Computed values

Task: estimate the r²SCAN result for AgCu$_{2}$Sc$_{2}$ in No. 139 (remark: doubtful: the k-mesh, or the interpolation on it, may be too coarse).
Answer: lattice parameter along the a axis 3.298 Å and c lattice constant 15.54 Å

Q: What does PET-OMat-S (machine-learned potential) give for Ge$_{2}$Pt$_{2}$SeTe in No. 4?
A: The enthalpy of formation is -0.48 eV per atom.

Q: What does PBEsol give for Am$_{2}$BrClO$_{2}$ in No. 99?
A: The lattice parameter along the a axis is 3.931 Å, the c lattice constant is 7.082 Å, the crystal density is 9.614 g/cm3, the average distance from each atom to its closest neighbor is 2.562 Å, the distance from bromine to the closest atom in its first coordination shell is 3.163 Å and the d$_{max}$ from Br to its first coordination shell is 3.387 Å.

Task: estimate the SevenNet-l3i5 (machine-learned potential) result for Co$_{4}$Ga$_{5}$Rh in No. 123.
Answer: lowest optical phonon frequency at Γ (imaginary shown as negative) 56.67 1/cm

Q: What does HSE06 give for Mn2Ni3Au3 in Pmmm (remark: doubtful)?
A: The V/N is 14.9 Å^3/atom.

Task: estimate the PBEsol+DMFT result for Ti$_{2}$O$_{3}$ (dititanium trioxide) in No. 206 (keeping the Mn$_{2}$O$_{3}$ lattice).
Answer: largest paramagnetic-state d-shell local moment at long times 0.628 Bohr magnetons, largest instantaneous d-shell magnetic moment 1.381 Bohr magnetons and mass enhancement m*/m 2.209

Task: estimate the HSE06 result for GePt$_{2}$ in No. 194.
Answer: computed bandgap energy 0.00 eV

Q: What does HISS give for δ-Gd$_{6}$O$_{12}$U (remark: doubtful)?
A: The m$_{h}$* (harmonic average over directions) is 1.943 mₑ.

Task: estimate the r²SCAN result for N$_{7}$Nb$_{2}$Ti$_{3}$V$_{2}$ in No. 160 (biaxial ε$_{∥}$ = +1.5%, (0001) plane).
Answer: density of states within about 0.4 eV of the Fermi energy 0.594 states/eV per atom and mean in-plane normal stress in the tension-positive convention 6.674 GPa

Q: What does PBEsol+D3(BJ) give for AsCaGaO in No. 186?
A: The computed bandgap energy is 1.57 eV.

Q: What does PBEsol give for Au3Cu in Pm-3m (-2% biaxial strain in the (111) plane)?
A: The V/N is 15.7 Å^3/atom.
Measurements on unstrained Au3Cu (Pm-3m) find a volume of 15.76 Å³/atom (diffraction).

Q: What does r²SCAN give for As$_{2}$NiU in No. 129 (remark: not the ground state)?
A: The magnetic moment is 0.39 μB per atom.

Q: What does MACE-MPA-0 (machine-learned potential) give for Mo5CoPd3Pt in Pmm2?
A: The V/N is 14.9 Å^3/atom.

Q: What does PBEsol give for Ag$_{2}$IrMn$_{3}$ in No. 6?
A: The mean bond length between the Ir site and its 12 nearest neighbours is 2.743 Å.

Q: What does HSE06 give for Al$_{3}$CoCu$_{2}$LiScTi in No. 6?
A: The computed bandgap energy is 0.00 eV.

Task: estimate the DSH result for HfLi$_{2}$N$_{6}$Zr$_{3}$ in No. 8 (at p = 6 GPa).
Answer: computed smallest direct gap 3.078 eV

Q: What does PBEsol give for CuNi$_{2}$Sn in No. 123?
A: The enthalpy of formation is -0.16 eV per atom.

Task: estimate the PBE0 result for CO2 in P42/mnm (at 4 GPa).
Answer: computed bandgap energy 9.68 eV

Task: estimate the MACE-MPA-0 (machine-learned potential) result for AuSi$_{2}$ in No. 61 ([100], [001] shear strain component = +4.5%).
Answer: strain energy per atom -8.233 meV atom⁻¹ and shear component of the stress tensor 0.691 GPa

Q: What does r²SCAN give for AsCo$_{2}$Ni$_{9}$ in No. 123?
A: The V/N is 10.9 Å^3/atom.

Q: What does HSE12s give for WRu4 in I4/m?
A: The computed bandgap energy is 0.00 eV.

Q: What does r²SCAN+rVV10 give for C8H8N2S2 in C2/c (at 3 GPa)?
A: The electron band mass is 1.24 mₑ.

Q: What does r²SCAN give for HfNiPb in No. 62?
A: The computed bandgap energy is 0.00 eV.

Task: estimate the r²SCAN result for Ca$_{3}$Ga$_{3}$O$_{14}$Sn$_{2}$V in No. 150.
Answer: enthalpy of formation -2.34 eV per atom